DFT results

monoclinic RbKPdBr<sub>3</sub>Cl [#6]; vdW-DF2; cell volume per atom 35.7 A^3/atom
cubic CsPN<sub>2</sub> [#227]; hybrid DFT (HSE06); theoretical direct band gap 4.300 eV
monoclinic SnPb<sub>2</sub>SiO<sub>8</sub> [#12]; DFT (PBEsol); theoretical energy band gap 0.00 eV
trigonal EuInAlGe<sub>2</sub> [#156]; hybrid DFT (HSE06); cell volume per atom 24.5 A^3/atom
tetragonal BaMoSe<sub>4</sub> [#88]; DFT (r2SCAN); volumetric mass density 4.679 g/cm³; average nearest-neighbour interatomic distance 2.490 Å; a-axis lattice constant 6.741 Å; lattice parameter c 17.16 Å; mean distance d<sub>avg</sub> of the 8 nearest atoms from the Ba site 3.410 Å
tetragonal Zr<sub>2</sub>CuSb<sub>3</sub> [#115]; SCAN; cell volume per atom 21.7 A^3/atom [lab value: volume 22.51 Å³/atom (diffraction)]
orthorhombic RuIr<sub>2</sub> [#63]; r2SCAN+SOC; cell volume per atom 14.0 A^3/atom
orthorhombic Sc<sub>6</sub>Ir<sub>3</sub>Ni<sub>2</sub>Pd [#65]; optB88-vdW; D(E) averaged from about 0.4 eV below to about 0.4 eV above E<sub>F</sub> 0.577 states/eV per atom
ZrNb2C2 [R-3m]; DFT (r2SCAN); volumetric mass density 7.297 g/cm³; average nearest-neighbour interatomic distance 2.217 Å; a-axis lattice constant 3.209 Å; lattice parameter c 23.04 Å; mean distance d<sub>avg</sub> of the 6 nearest atoms from the Zr site 2.351 Å
Ti3Ru4Cu [Pmmm]; DFT (PBEsol) (remark: without LO-TO splitting); top zone-centre optical mode 300 cm⁻¹
trigonal CdGeTeO<sub>6</sub> [#149]; AK13; mean high-frequency relative permittivity 3.490; polarization-averaged long-wavelength refractive index 1.868; birefringence (n<sub>e</sub> − n<sub>o</sub>) -0.156
cubic Tl<sub>2</sub>LiYI<sub>6</sub> [#225]; SevenNet-0 (machine-learned potential); cell volume per atom 41.3 A^3/atom
tetragonal CaPdSn [#129], at the lattice parameters of CaNiSn; SevenNet-l3i5 (machine-learned potential); lowest zone-centre optic mode frequency (negative when imaginary) 36.00 cm⁻¹
trigonal BaGaPO [#156]; PET-MAD-S 1.6 (machine-learned potential); Voigt–Reuss–Hill shear modulus 34.38 GPa; Young's modulus (Voigt–Reuss–Hill average) 88.17 GPa; C11 125.8 GPa; C12 42.46 GPa; C13 43.45 GPa; C33 100.5 GPa
cinnabar (HgS) [#154], under biaxial strain of -0.8% in the (11-20) plane; HSE06+D3(BJ); cell volume per atom 22.7 A^3/atom [lab value: unstrained HgS (P3221): volume 23.55 Å³/atom (diffraction)]
trigonal Zr<sub>4</sub>Ga<sub>2</sub>CN [#164]; PET-MAD-S 1.6 (machine-learned potential); bulk modulus 130 GPa